crystal	space group	case	theory	remark	result	experiment
cadmium indium selenide	#111	-	HSE06@PBE	-	calculated largest energy gap near the Fermi level 1.652 eV; calculated E_LUMO − E_HOMO 1.652 eV	band gap 1.55 eV (photocurrent spectral response in a photoelectrochemical cell)
α-germanium(IV) nitride	-	neutral V_Ge center (site 1 of 2), 28-atom host supercell	r2SCAN	-	total spin moment per cell 4 μ_B	-
Ti4CdAlC2	P-6m2	Fe substituting for Al, 1 in 4	PBEsol	-	near-Fermi-level density of states (DOS, window half-width ≈ 0.4 eV) 0.668 states/eV per atom; spin polarisation in the vicinity of the Fermi level -5.73 %; total spin moment per cell 2.656 μ_B; maximum local spin moment 2.723 μ_B	-
K2S	Fm-3m	As substituting for S, 1 in 8	PBEsol	-	total spin moment per cell 1.001 μ_B; maximum local spin moment 0.325 μ_B	-
Hg5S2Se2Te	#44	-	PBEsol	-	ΔE_f -0.16 eV atom⁻¹	-
AlIn2N8Sc3Y2	#25	-	r2SCAN	doubtful: the cell and its end members may not have kept one structure	formation energy referenced to the Pmm2 phases of Y2Sc3In3N8 and Y2Sc3Al3N8 5.464 meV/atom	-
cobalt distannide	#140	(101) face, 6.1 Å thick film	PET-OMat-S (machine-learned potential)	-	surface energy per unit area 0.73 J m⁻²	-
FeSi-type OsSi	P213	neutral Si vacancy, 32-atom cell, Os-rich	SevenNet-l3i5 (machine-learned potential)	-	ΔE_f 1.45 eV	-
AlCuNi	#107	-	PET-OMat-S (machine-learned potential)	-	ΔE_f -0.35 eV atom⁻¹	-
PtCuTeS	I-4m2	-	PBE	doubtful: it includes the strain energy of another functional's geometry	ΔE_f 0.01 eV atom⁻¹	-
Al2N3Sc	#156	neutral N_Al center (site 2 of 2), 24 atoms per supercell, pure elements as reference	PET-OMat-S (machine-learned potential)	-	ΔE_f 8.56 eV	-
Si2TiV	#65	(010) face, 4.2 Å thick film	PBE	-	WF 3.92 eV	-
α-silver difluoride	#61	two-dimensional (2D) nanosheet, 1 layer thick	r2SCAN	-	near-Fermi-level density of states (DOS, window half-width ≈ 0.2 eV) 0.788 states/eV per atom	-
CdHgSSe	#160	(11-20) face, 8.6 Å thick film	LDA	-	calculated bandgap energy 0.90 eV	-
nickel	-	(001) face, 3.5 Å thick film	PBEsol	-	surface energy per unit area 2.62 J m⁻²	Ni (fcc, Fm-3m): mean surface energy 2.27 J/m² (value for 0 K)
Os	P63/mmc	neutral C interstitial, 36-atom cell	LAK	-	near-Fermi-level density of states (DOS, window half-width ≈ 0.4 eV) 0.510 states/eV per atom	-
gallium(II) telluride	#160	two-dimensional (2D) nanosheet, 2L	PBE+D3(BJ)	-	electron effective mass 0.27 m_0	-
alpha-thorium disilicide	-	(110) face, 5.8 Å thick film	MACE-MPA-0 (machine-learned potential)	-	surface energy per unit area 1.01 J m⁻²	-
Cd2TeS	P-4m2	-	PBE	-	directional harmonic mean hole mass ⟨1/m_h*⟩⁻¹ 0.159 m_0; G_H 14.49 GPa; Young's modulus E in the Hill approximation 39.08 GPa; formation energy referenced to the F-43m phases of CdTe and CdS 37.70 meV/atom; Voigt-Reuss-Hill Poisson ratio ν_VRH 0.348; longitudinal acoustic velocity (polycrystalline average) 3.473 km s⁻¹	-
HfSi4Ti	#13	-	rVV10	-	near-Fermi-level density of states (DOS, window half-width ≈ 0.4 eV) 0.334 states/eV per atom	-
CdHgTe2	#160	-	PBE	-	a-axis lattice constant 4.704 Å; cell length c 23.00 Å	-
Cl2Se16Sn9	#12	mid pair	PBE+D3	doubtful: it includes the strain energy of another functional's geometry	pair association energy (negative favors association) 0.018 eV	-
Al2CoRu	#123	(110) face, 8.2 Å thick film	MACE-MPA-0 (machine-learned potential)	-	surface energy per unit area 2.13 J m⁻²	-
MoS4Ta	-	two-dimensional (2D) nanosheet	PBEsol	-	near-Fermi-level density of states (DOS, window half-width ≈ 0.4 eV) 0.431 states/eV per atom	-
MgO2Zn	#156	-	MS2	-	calculated largest energy gap near the Fermi level 1.639 eV; calculated E_LUMO − E_HOMO 1.639 eV	MgO2Zn (alloy, P63mc): band gap 4.5 eV (film)
Ge2SSe	#11	-	rVV10	-	softest optical mode frequency at q = 0 (negative if unstable) 32.91 1/cm	-
Al4Ga3P7	#160	-	r2SCAN	-	a-axis lattice constant 3.867 Å; cell length c 66.28 Å	-
TlAuP2	R3m	neutral Au-on-P antisite (next to 1 Au and 3 Tl), 28-atom cell, from the pure elements	r2SCAN+rVV10	doubtful: it includes the strain energy of another functional's geometry	ΔE_f -0.16 eV	-
AsMnW	#129	(100) face, 7.5 Å thick film	PBE	doubtful	WF 4.74 eV	-
Sn2SSe	R-3m	(11-20) surface, 8.3 Å film	PBEsol	-	ionization energy 4.55 eV	-
PdSi2Ti	#26	(010) face, 14.3 Å thick film	optB88-vdW	-	near-Fermi-level density of states (DOS, window half-width ≈ 0.2 eV) 0.571 states/eV per atom	-
Al2GaP3	#156	(11-20) face, 9.6 Å thick film	PBEsol	doubtful: it includes the strain energy of another functional's geometry	surface energy per unit area 0.96 J m⁻²	-